First-principles data

* HfSnSi2O8 in I-4m2, tetragonal, -1.5% biaxial strain in the (001) plane, other dimensions held: DFT (LDA) E_strain 7.684 meV/atom, average in-plane stress (σ_xx + σ_yy)/2 (tensile > 0) -8.209 GPa
* zirconium molybdenum nitride (ZrMo3N4) in P-3m1, trigonal, P3m1 order with 12% unlike pairs: PET-MAD-S 1.6 (machine-learned potential) energy relative to the ordered P-3m1 structure 0.575 meV/atom
* barium titanium germanide (BaTiGe) in P4/nmm, tetragonal, -1.6% biaxial strain in the (001) plane: SevenNet-l3i5 (machine-learned potential) cell volume per atom 30.9 A^3/atom
* Sr2TiMoS6 in I4/m: DFT (PBE) enthalpy of formation -1.32 eV per atom
* ZrSi5C6 in P31m, trigonal: WC computed minimum direct band gap 1.306 eV
* ordered Zr0.5Ti0.5O2 in Pmn2_1, orthorhombic, +2% uniaxial strain along [100]: rigid-ion Morse (force field) cell volume per atom 19.5 A^3/atom
* palladium ditelluride (PdTe2) in P-3m1, trigonal: SCAN cell volume per atom 23.9 A^3/atom [observed: volume 23.90 Å³/atom (113 K, diffraction)]
* SiCl3 in C2/m, monoclinic, +2.25% shear strain between [010] and [100]: HSE06@PBE computed minimum direct band gap 6.204 eV
* MgNbC2 in P4/mmm: DFT (LDA) near-Fermi-level density of states (DOS, window half-width ≈ 0.2 eV) 0.485 states/eV per atom, ⟨v_F⟩ 4.617 10⁵ m/s
* calcium nickel phosphide (CaNi2P2) in I4/mmm, tetragonal, +2.4% uniaxial strain along [001]: DFT (PBEsol) cell volume per atom 14.0 A^3/atom
* Co-Pt-Ni compound Co6PtNi in P-6m2, hexagonal, -0.8% uniaxial strain along [0001]: DFT (PBEsol) average strain perpendicular to the loading direction 0.202 %
* ordered Ge0.75Si0.25 in R3m, rhombohedral, +2.4% biaxial strain in the (11-20) plane, other dimensions held: Tersoff (force field) lowest optical phonon frequency at Γ (imaginary shown as negative) 119.0 cm⁻¹